Simulation summary

When Mo2Re2S7Se (space group P3m1) is calculated with PBE+D3(BJ), the formation energy per atom is -0.66 eV per atom.
We ran vdW-DF-C09 on In3GaSbBi3 (space group Pmm2, No. 25) (remark: doubtful) and found that its DOS within ~0.2 eV of EF is 0.312 states/eV per atom.
When WSTe (space group R3m, No. 160) (+1.5% shear, axes [0001] and [1-100]) is calculated with PBE+D3(BJ), the energy relative to the unstrained structure is 0.444 meV per atom and the shear stress component is 0.478 GPa.
We ran GGA-PBEsol on a 2D form of MoSe2 (molybdenum(IV) selenide) and found that its lowest q = 0 optical phonon frequency ν_opt (minus sign if imaginary) is 168.2 1/cm.
When hexagonal boron nitride (+1% isotropic strain within the (0001) plane) is calculated with rev-vdW-DF2, the εzz (z normal to the (0001) plane) is 0.168 %.
We ran GGA-PBEsol on K4HfCO6 (space group Imm2, No. 44) and found that its CBM effective mass is 0.55 m_e.
We ran rev-vdW-DF2 on rock-salt SnSe (space group Fm-3m) (-0.75% biaxial strain in the (001) plane) and found that its energy relative to the unstrained structure is 1.461 meV per atom and its average in-plane stress (tensile positive) is -1.124 GPa.
When antifluorite dilithium selenide (space group Fm-3m, No. 225) ((110) plane strained biaxially by +1.5%, remaining dimensions unchanged) is calculated with r²SCAN, the energy relative to the unstrained structure is 1.861 meV per atom and the average in-plane stress (tensile positive) is 1.246 GPa.
Experimentally, YCo5 (P6/mmm) has an ordered moment of 1.72 μB (CaCu5 type, for Co, 3g site, neutron diffraction). When CaCu5-type YCo5 is calculated with RPBE, the DOS within ~0.2 eV of EF is 1.488 states/eV per atom, the spin polarization near the Fermi level is -78.38 % and the highest spin moment of any atom is 1.578 Bohr magnetons.
We ran PET-OMat-S (machine-learned potential) on ordered NbW0.5Mo0.5O4 (space group Cmm2, No. 35) (remark: doubtful: it relaxed to a cell whose proportions differ from the given one's by over 8%; without LO-TO splitting) and found that its highest Γ-point phonon frequency is 759 1/cm.
When Be3Cd2Zn2Te7 (space group R3m) is calculated with MACE-MPA-0+D3(BJ) (machine-learned potential), the bulk modulus K is 54 GPa.
As measured, Si3N4 (amorphous) has an electron mass of 0.5 m_e (film, approximate value). We ran GFN1-xTB (tight binding) on β-trisilicon tetranitride (space group P6_3/m, No. 176) and found that its CBM effective mass is 1.26 m_e.
In experiments on unstrained NiPS3 (monoclinic layered honeycomb, C2/m), the ordered moment is 1.05 μB (for Ni, quoted from earlier experiment). We ran PBE+D3(BJ) on NiPS3 (nickel hexathiohypodiphosphate) (space group C2/m, No. 12) (-1% isotropic strain within the (001) plane) and found that its highest spin moment of any atom is 1.067 Bohr magnetons, its energy relative to the unstrained structure is 2.255 meV per atom and its average in-plane stress (tensile positive) is -1.941 GPa.
We ran GGA-PBE on ordered In0.5Ga0.5Te (space group I222, No. 23) (+1% isotropic strain within the (100) plane) and found that its energy relative to the unstrained structure is 0.522 meV per atom and its average in-plane stress (tensile positive) is 0.381 GPa.
When the Ni-Mo compound NiMo2 (space group Fm-3m, No. 225) is calculated with GGA-PBEsol, the formation energy per atom is 0.71 eV per atom.
We ran GGA-PBEsol on GeHf2N4 (space group P2_1/m, No. 11) (remark: without LO-TO splitting) and found that its highest Γ-point phonon frequency is 880 1/cm.
When ScTaO4 (scandium orthotantalate) (space group Pnc2, No. 30) is calculated with GGA-PBEsol, the formation energy per atom is -3.25 eV per atom.
When CoFe2O4 (spinel, Fd-3m) at ambient pressure is measured, the saturation moment per atom is 0.529 μB. We ran GGA-PBE on CoFe2O4 (cobalt ferrite) (space group Fd-3m, No. 227) (under 5 GPa) and found that its total magnetic moment per atom is 0.44 μ_B/atom.
We ran r²SCAN on the Pd-Li-Bi compound Pd2LiBi (space group Pm-3m, No. 221) (remark: doubtful: it includes the strain energy of another functional's geometry) and found that its relative energy vs. Fm-3m ordering is 101.7 meV per atom.
When SnSi11 (space group Cm) (at 2 GPa) is calculated with GFN1-xTB (tight binding), the calculated bandgap energy is 0.22 eV.
When CuPt-ordered Ga0.5Al0.5As (space group R3m, No. 160) (under 1.5 GPa) is calculated with MACE-MPA-0 (machine-learned potential), the volume per atom is 23.1 Å³/atom.
We ran r²SCAN on HfZr3S8 (space group Cmmm) and found that its volume per atom is 20.2 Å³/atom.
We ran GGA-PBE on ordered Hf0.75Zr0.25O2 (space group C2/m, No. 12) (-3% isotropic strain within the (001) plane) and found that its calculated bandgap energy is 4.00 eV.
When a 2D form of tantalum tungsten telluride TaWTe4 (+1.5% in-plane biaxial strain) is calculated with GGA-PBE, the average distance from each atom to its closest neighbor is 2.765 Å, the separation of the outermost nuclei along the surface normal is 3.749 Å, the shortest bond length from Ta to its first coordination sphere is 2.798 Å and the longest Ta–X distance (X = first-shell neighbor) is 2.839 Å.